Calculated properties

At the DFT (PBEsol) level, GaAuZr (F$\bar{4}$3m) (under uniaxial strain of +1.5% in the [001] direction) shows an average volume per atom of 20.1 Å^3/atom. At the PET-MAD-S 1.6 (machine-learned potential) level, NaZn4As3 (R-3m) shows an average volume per atom of 20.1 Å^3/atom. As measured, it has a volume of 20.61 Å³/atom (200 K, diffraction). According to r2SCAN meta-GGA, ThNa$_{2}$K$_{2}$S$_{4}$ (C2/m) has an average volume per atom of 30.1 Å^3/atom. According to r2SCAN meta-GGA, gamma-magnesium orthogermanate (under uniaxial strain of -3% in the [001] direction) has an average volume per atom of 9.9 Å^3/atom. Experimentally, unstrained Mg2GeO4 (Fd-3m) has a volume of 10.01 Å³/atom (diffraction).